NTi$_4$ (space group Cmmm, #65) | MACE-MPA-0 (machine-learned potential) | E$_{form}$: -0.79 eV/atom
CuRu$_4$Ti$_3$ (space group Pmmm, #47) | DFT (LDA) (remark: doubtful: it includes the strain energy of another functional's geometry) | E$_{form}$: -0.46 eV/atom
Au$_2$BIn$_2$ (space group Immm, #71) | r2SCAN+SOC (remark: doubtful: it includes the strain energy of another functional's geometry) | E$_{form}$: 0.29 eV/atom
Mo3C2P (space group R32) | DFT (r2SCAN) | E$_{form}$: -0.17 eV/atom
Cu2In2SeSTe2 (space group C2) | PET-MAD-S 1.6+D3(BJ) (machine-learned potential) | E$_{form}$: -0.45 eV/atom
Ag2Ni3Zn (space group P4/mmm) | PET-OMat-S (machine-learned potential) | E$_{form}$: 0.09 eV/atom
AgIn$_5$ (space group P$\bar{6}$2m, #189) | PBEsol+D3(BJ) | E$_{form}$: 0.06 eV/atom
AlBeInSSe$_3$ (space group P1, #1) | hybrid DFT (HSE06) | E$_{form}$: -0.90 eV/atom
Al$_8$NiSc$_2$ (space group P4/mmm, #123) | optPBE-vdW | E$_{form}$: -0.49 eV/atom
ZrVS4 (space group Cm) | r2SCAN+D3(BJ) | E$_{form}$: -1.31 eV/atom
Bi$_2$S$_6$Sr (space group P$\bar{3}$1m, #162) | DFT-PBEsol | E$_{form}$: -0.30 eV/atom
C$_2$GaNb$_4$Zn (space group P$\bar{6}$m2, #187) | DFT (r2SCAN) | E$_{form}$: -0.55 eV/atom
LaPt$_2$Si (space group R$\bar{3}$m, #166) | DFT-PBEsol | E$_{form}$: -1.02 eV/atom
Al$_2$BiGa$_2$Sb$_3$ (space group C2, #5) | PET-MAD-S 1.6 (machine-learned potential) | E$_{form}$: -0.18 eV/atom
As$_4$GeSnZn$_2$ (space group I$\bar{4}$, #82) | r2SCAN+D3(BJ) (remark: doubtful: it includes the strain energy of another functional's geometry) | E$_{form}$: -0.23 eV/atom
AgAlHg$_2$Te$_4$ (space group I$\bar{4}$2m, #121) | DFT-PBEsol | E$_{form}$: -0.22 eV/atom
Na2In2SeTe3 (space group C2) | DFT (LDA) | E$_{form}$: -0.58 eV/atom
BeMg3SeTe3 (space group Cm) | PET-OMAD-S (machine-learned potential) | E$_{form}$: -0.75 eV/atom
Li2ScGaTe4 (space group I-4) | optB88-vdW (remark: doubtful: it includes the strain energy of another functional's geometry) | E$_{form}$: -0.84 eV/atom
CuGaTa$_4$ (space group I422, #97) | DFT (LDA) (remark: doubtful: it includes the strain energy of another functional's geometry) | E$_{form}$: -0.11 eV/atom
molybdic anhydride (MoO$_3$) (space group R$\bar{3}$c, #167) | hybrid DFT (HSE06) (remark: doubtful: it includes the strain energy of another functional's geometry) | E$_{form}$: -1.73 eV/atom [measured: MoO3 (Pnma): formation enthalpy = -745.3 kJ/mol (298 K, Kubaschewski thermochemical tables)]
LiSbSr (space group P4/nmm, #129) | PET-MAD-S 1.6 (machine-learned potential) | E$_{form}$: -1.14 eV/atom
CaO$_6$PbTi$_2$ (space group Amm2, #38) | DFT (LDA) (remark: doubtful: it relaxed to a cell whose proportions differ from the given one's by over 8%) | E$_{form}$: -3.06 eV/atom
GeInN$_2$Ta$_4$ (space group P$\bar{6}$m2, #187) | TPSS (remark: doubtful: it includes the strain energy of another functional's geometry) | E$_{form}$: -0.50 eV/atom